Sr4MgTi3O10 [I-4m2] by DFT-PBEsol → lattice parameter a 3.880 Å, cell parameter along the c axis 31.06 Å, ρ 4.819 g/cm³, nearest-neighbor distance averaged over all atoms 2.093 Å
defect chalcopyrite cadmium selenogallate [I-4], biaxial ε_∥ = +0.75%, (110) plane by PBE+D3 → theoretical E_g^dir 1.407 eV [experiment: unstrained CdGa2Se4 (thiogallate, I-4): smallest direct gap = 2.32 eV (300 K, allowed transition, optical)]
Ti4Ru2CN [P-3m1] by DFT (r2SCAN) → ΔH_f -0.95 eV per atom
Sc4InN5 [R-3m], +3% biaxial strain in the (0001) plane by DFT-PBEsol → mean in-plane stress σ_∥ (positive = tensile) 12.74 GPa
Al2CuSn [P4mm] by DFT (LDA) → DOS within ~0.2 eV of E_F 0.329 states/eV per atom
KBaZrNbO6 [F-43m], biaxial ε_∥ = +1.6%, (001) plane by DFT (LDA) (remark: doubtful) → harmonic average of the effective mass of holes over crystal directions 1.352 mₑ
vacancy-ordered double perovskite rubidium hexachlorotellurate(IV) [Fm-3m], biaxial ε_∥ = -1.2%, (001) plane by GLLB-SC → theoretical electronic band gap 4.10 eV [experiment: unstrained Rb2TeCl6 (Fm-3m): optical gap = 2.38 eV (300 K, diffuse reflectance)]
Zn6S3SeTe2 [P3m1], biaxial ε_∥ = -0.8%, (0001) plane by Stillinger-Weber (force field) → E_strained − E_unstrained 1.924 meV per atom, mean in-plane stress σ_∥ (positive = tensile) -1.665 GPa
Si3CGe2 [P3m1], biaxial ε_∥ = -4.5%, (0001) plane by DFT (LDA) → DOS within ~0.2 eV of E_F 0.252 states/eV per atom
fluorite-type LuH2 [Fm-3m] by DFT-PBEsol → incompressibility 98 GPa
Mn6RuPdN2 [P4/mmm], biaxial ε_∥ = +0.75%, (001) plane by DFT-PBE (remark: doubtful) → magnetic moment 1.23 Bohr magnetons per atom
NiSi [Pmmn] by DFT (LDA) → lowest q = 0 optical phonon frequency ν_opt (minus sign if imaginary) 180.7 1/cm
InGa3Sb4 [I-42m], Fmm2 ordering by DFT-PBEsol → ΔE vs. P-4m2 order -1.845 meV per atom
C40 chromium disilicide, +3% uniaxial strain parallel to [0001] by SevenNet-0 (machine-learned potential) → volume per atom 12.0 Å³ per atom [experiment: unstrained CrSi2 (P6422): volume = 12.02 Å³/atom (diffraction)]
AsNbO4 [Cmmm] by SevenNet-0 (machine-learned potential) (remark: without LO-TO splitting) → highest-frequency Γ mode without LO–TO splitting 522 1/cm
Cs2Zn3N2O [P6/mmm] by PBE+D3(BJ) → volume per atom 29.2 Å³ per atom
CoSnSb2 [R3m] by DFT-PBEsol (remark: without LO-TO splitting) → highest-frequency Γ mode without LO–TO splitting 258 1/cm
PbSnO2 [P4mm], biaxial ε_∥ = +1.2%, (001) plane by rev-vdW-DF2 → lattice parameter a 3.968 Å, cell parameter along the c axis 4.868 Å, ρ 7.755 g/cm³, nearest-neighbor distance averaged over all atoms 2.271 Å, shortest Pb–neighbor distance in the first coordination shell 2.369 Å, longest Pb–neighbour distance in the first coordination sphere 2.369 Å
WTeMoO9 [P2/m] by PET-OMat-S (machine-learned potential) → volume per atom 15.2 Å³ per atom
TiNiAl2 [Fm-3m], at a pressure of 4.5 GPa by DFT (r2SCAN) → DOS within ~0.2 eV of E_F 0.651 states/eV per atom, mean magnitude of the group velocity on the Fermi surface 3.142 10⁵ m/s, spin polarisation near the Fermi level 44.98 %
Sc2Ge2Te5 [P-3m1], biaxial ε_∥ = -0.75%, (0001) plane by rev-vdW-DF2 → strain along the (0001) plane normal 0.577 %
MgZnSSe [P3m1], +1.6% uniaxial strain parallel to [0001] by PBEsol+SOC → theoretical electronic band gap 1.64 eV
Mn2STe [P3m1] by DFT-PBEsol (remark: doubtful: it includes the strain energy of another functional's geometry) → ΔH_f -0.21 eV per atom
GaAlP2 [R3m] by GFN1-xTB (tight binding) → G_VRH 38.45 GPa, Hill-averaged Young's modulus 97.28 GPa, stiffness matrix element C11 127.9 GPa, stiffness matrix element C12 44.11 GPa, stiffness matrix element C13 35.45 GPa, stiffness matrix element C33 134.9 GPa
KLaTi2O6 [Pmm2] by DFT-PBE → volume per atom 12.3 Å³ per atom
YScInN3 [Pmmm] by DFT-PBE → ΔH_f -1.06 eV per atom
Hf3S5Te, sheet by MS2 → electron affinity (EA) 4.99 eV
BaSrZr2O6 [P4/mmm] by PBE0@PBE → theoretical electronic band gap 5.77 eV
silicon(IV) selenide [Ibam], biaxial ε_∥ = -0.75%, (100) plane by PBE+D3(BJ) → theoretical electronic band gap 1.45 eV [experiment: unstrained SiSe2 (phase not stated): band gap = 2.4 eV]
TaNbSe8 [P422], +1.6% biaxial strain in the (001) plane by DFT-PBEsol → volume per atom 22.7 Å³ per atom
Sr2ZrSnO6 [P4/mcc] by RPBE (remark: doubtful: it includes the strain energy of another functional's geometry) → ΔE vs. I4/m order 6.961 meV per atom
BeCd2S2Se [P3m1] by DFT-PBE → ΔH_f -0.60 eV per atom